Computed values

10H-ZnS (P63mc), +1.5% biaxial strain in the (11-20) plane, other dimensions held / DFT-PBEsol (remark: without LO-TO splitting) / highest-frequency Γ mode without LO–TO splitting: 327 cm^-1; vs experimental value: unstrained ZnS (F-43m): highest zone-centre phonon = 277 cm⁻¹ (Raman scattering at room temperature)
CdIn2GeAs4 (I-42m) / DFT-PBEsol (remark: without LO-TO splitting) / highest-frequency Γ mode without LO–TO splitting: 250 cm^-1
layered NbLiO2, +3% uniaxial strain along [11-20] / DFT-PBEsol (remark: without LO-TO splitting) / highest-frequency Γ mode without LO–TO splitting: 691 cm^-1
tetragonal AlGaBaSe4 (P4/nbm) / DFT-PBEsol (remark: without LO-TO splitting) / highest-frequency Γ mode without LO–TO splitting: 390 cm^-1
Cs2TeI4 (I4/mmm) / PET-MAD-S 1.6 (machine-learned potential) (remark: without LO-TO splitting) / highest-frequency Γ mode without LO–TO splitting: 135 cm^-1
SnSeS4 (P2/m) / BEEF-vdW (remark: without LO-TO splitting) / highest-frequency Γ mode without LO–TO splitting: 337 cm^-1
cubic AuPtScMg (F-43m), on the lattice of MgScPtCu / DFT-PBEsol (remark: without LO-TO splitting) / highest-frequency Γ mode without LO–TO splitting: 303 cm^-1
rhombohedral Al3Ga2PSb4 (R3m) / PET-OMat-S (machine-learned potential) (remark: without LO-TO splitting) / highest-frequency Γ mode without LO–TO splitting: 410 cm^-1
monoclinic AgYS2 (C2) / DFT-PBEsol (remark: without LO-TO splitting) / highest-frequency Γ mode without LO–TO splitting: 286 cm^-1
rhombohedral BiSbAs2 (R3m) / optPBE-vdW (remark: without LO-TO splitting) / highest-frequency Γ mode without LO–TO splitting: 206 cm^-1
TaCr2 (Fd-3m), +2% uniaxial strain along [111], other dimensions held / PET-OMAD-S (machine-learned potential) (remark: without LO-TO splitting) / highest-frequency Γ mode without LO–TO splitting: 358 cm^-1
NiAs-type NbS / MACE-MPA-0 (machine-learned potential) (remark: without LO-TO splitting) / highest-frequency Γ mode without LO–TO splitting: 382 cm^-1
rhombohedral Zn4CdS3Te2 (R3m) / hybrid DFT (HSE06) (remark: without LO-TO splitting) / highest-frequency Γ mode without LO–TO splitting: 331 cm^-1
orthorhombic In4P3Sb (Amm2), +1.5% biaxial strain in the (100) plane, other dimensions held / PET-MAD-S 1.6 (machine-learned potential) (remark: without LO-TO splitting) / highest-frequency Γ mode without LO–TO splitting: 295 cm^-1
rock-salt GaP (Fm-3m) / DFT (r2SCAN) (remark: without LO-TO splitting) / highest-frequency Γ mode without LO–TO splitting: 136 cm^-1; vs experimental value: GaP (F-43m): highest zone-centre phonon = 364.2 cm⁻¹ (far-infrared ellipsometry)
tetragonal CuCsC2 (P42/mmc), +1.5% uniaxial strain along [110] / DFT-PBEsol (remark: without LO-TO splitting) / highest-frequency Γ mode without LO–TO splitting: 1951 cm^-1; vs experimental value: unstrained CuCsC2 (P42/mmc): highest zone-centre phonon = 1945 cm⁻¹ (powder, Raman)